DFT-HSE06 run on Li3AgCl4 [I-42m] finished: calculated Eg (direct) = 5.099 eV
DFT-HSE06 run on Ca2 S1 Se1 [No. 166], +1.5% (0001) biaxial strain, out-of-plane dimension fixed finished: calculated Eg (direct) = 4.076 eV
HISS run on As1 Mg2 P3 Sn2 [No. 5], (001) in-plane biaxial strain of +0.75% finished: calculated Eg (direct) = 2.348 eV, strain energy per atom = 0.959 meV/atom, average in-plane stress (tensile positive) = 0.809 GPa
DFT-HSE06 run on LiClF6 [R-3] (remark: doubtful: it relaxed to a cell whose proportions differ from the given one's by over 8%) finished: calculated Eg (direct) = 4.495 eV, hole conductivity effective mass (directional harmonic mean) = 3.883 m_e
r²SCAN+SOC run on CsYSnCl6 [P312], -2.25% biaxial strain in the (0001) plane, other dimensions held finished: calculated Eg (direct) = 4.101 eV
DFT-PBEsol run on Hg1 Mg1 Se2 [No. 115] finished: calculated Eg (direct) = 0.563 eV
DFT-PBEsol run on Cd1 H1 Sb1 Sr1 [No. 156] finished: calculated Eg (direct) = 1.288 eV
sX-LDA run on silicon monophosphide [No. 166], (0001) in-plane biaxial strain of +1% finished: calculated Eg (direct) = 2.065 eV; vs experiment: unstrained SiP (Cmc21): band gap = 1.71 eV
DFT-r2SCAN run on Au1 Cs3 I2 [No. 139] finished: calculated Eg (direct) = 3.208 eV
HSE06+D3(BJ) run on Bi1 In2 S2 Sb1 [No. 8], uniaxial strain ∥ [010]: -3%, transverse dimensions constant finished: calculated Eg (direct) = 1.105 eV, strain energy per atom = 6.418 meV/atom, axial stress under uniaxial loading (tensile positive) = -2.588 GPa
HSE06+D3(BJ) run on Hf1 S4 Sn1 [No. 164], (0001) in-plane biaxial strain of +0.5% finished: calculated Eg (direct) = 2.591 eV
LC-ωPBE run on Ga1 Ir1 Mg1 Ti1 [No. 216] finished: calculated Eg (direct) = 6.134 eV
DFT-HSE06 run on Be1 Hg3 S4 [No. 121], (001) in-plane biaxial strain of -1% finished: calculated Eg (direct) = 1.387 eV, strain energy per atom = 1.036 meV/atom, average in-plane stress (tensile positive) = -0.748 GPa
PBE0 run on N1 P3 Pt2 [No. 4], uniaxially strained by -3% along [010] finished: calculated Eg (direct) = 1.988 eV
DFT-r2SCAN run on Bi1 F6 Tl1 [No. 166] (remark: doubtful: two programs disagree under PBEsol) finished: calculated Eg (direct) = 2.634 eV
HSE12 run on Mg4Hg2Se4TeS [Cm] finished: calculated Eg (direct) = 1.661 eV
GW (G0W0@r²SCAN) run on potassium metaniobate [No. 38], +1.12% [001]/[100] shear strain finished: calculated Eg (direct) = 4.533 eV
GFN1-xTB (tight binding) run on B4P2AsSb [P-4m2], -4.5% uniaxial strain along [001], other dimensions held finished: calculated Eg (direct) = 0.881 eV
LAK run on hafnium(IV) telluride [No. 186], (0001) in-plane biaxial strain of +1% (remark: doubtful: the gap is so narrow that the bands may be crossed or inverted) finished: calculated Eg (direct) = 0.860 eV
DFT-HSE06 run on Ruddlesden-Popper Ba2ZrO4 [I4/mmm], +6.75% shear strain between [110] and [001] finished: calculated Eg (direct) = 4.734 eV, strain energy per atom = 11.62 meV/atom, tangential stress = 3.317 GPa
DD-r²SCANH+SOC run on CdSiBr6 [R-3] finished: calculated Eg (direct) = 2.794 eV
DFT (LDA) run on Cd7 S4 Se3 [No. 160] finished: calculated Eg (direct) = 0.471 eV
GW (G0W0@r²SCAN) run on wurtzite-stannite CZSiS, uniaxially strained by +1.5% along [001] finished: calculated Eg (direct) = 2.241 eV; vs experiment: unstrained Cu2ZnSiS4 (wurtz-stannite, Pmn21): smallest direct gap = 3.32 eV (300 K)
DFT-r2SCAN run on Ga1 Li2 O4 Sc1 [No. 82], fixed Li2GaAlO4 cell finished: calculated Eg (direct) = 5.458 eV
HISS run on Ag1 Ga1 Mg2 Se4 [No. 121], +2.25% [100]/[001] shear strain finished: calculated Eg (direct) = 2.903 eV
DD-r²SCANH run on GeTe2 [Fdd2], +3% biaxial strain in the (001) plane, other dimensions held finished: calculated Eg (direct) = 1.669 eV
DFT-HSE06 run on Br4 Cs2 In1 K1 [No. 10], at 6 GPa finished: calculated Eg (direct) = 3.244 eV
DFT-HSE06 run on ZnTiF6 [C2/m] finished: calculated Eg (direct) = 6.679 eV
DFT-r2SCAN run on Cd5Zn3Se4Te4 [R3m] finished: calculated Eg (direct) = 0.435 eV
M06-SX run on GaAl2N3 [P63mc], at 8 GPa finished: calculated Eg (direct) = 5.323 eV; vs experiment: GaAl2N3 (alloy, P63mc): band gap = 4.87 eV (film, optical transmittance and reflectance)
DFT-r2SCAN run on diniobium pentoxide [No. 12] finished: calculated Eg (direct) = 3.172 eV; vs experiment: Nb2O5 (orthorhombic, Pbam): band gap = 3.5 eV
DFT-HSE06 run on InGa4As2P3 [R3m], on the lattice of InAl4As2P3 finished: calculated Eg (direct) = 1.504 eV